Calculated properties

metallic silver (Ag) (R-3m, No. 166)
functional: MACE-MPA-0 (machine-learned potential)
volume: 18.0 Å³/atom
experimental value: Ag (Fm-3m): volume = 17.06 Å³/atom (diffraction)

TiTaRuCo5 (Pmm2, No. 25), -1% isotropic strain within the (100) plane
functional: r²SCAN
volume: 11.8 Å³/atom

Mo2Se3Te (P3m1, No. 156), 24% unlike-species pairs, P3m1 ordering
functional: DFT-LDA
volume: 20.9 Å³/atom

cubic BaSnO3 (Pm-3m)
functional: GGA-PBE
volume: 14.7 Å³/atom
experimental value: volume = 13.87 Å³/atom (diffraction)

barium lithium fluoride (LiBaF3) (Pm-3m, No. 221)
functional: PET-MAD-S 1.6 (machine-learned potential)
volume: 12.6 Å³/atom

GaAl3As4 (Pmm2)
functional: r²SCAN
volume: 22.2 Å³/atom

W4S5Te3 (Cm, No. 8), -3.6% isotropic strain within the (100) plane
functional: MACE-MPA-0+D3(BJ) (machine-learned potential)
volume: 19.2 Å³/atom

Fe4Co3Ni (P4/mmm, No. 123)
functional: GGA-PBE
volume: 11.5 Å³/atom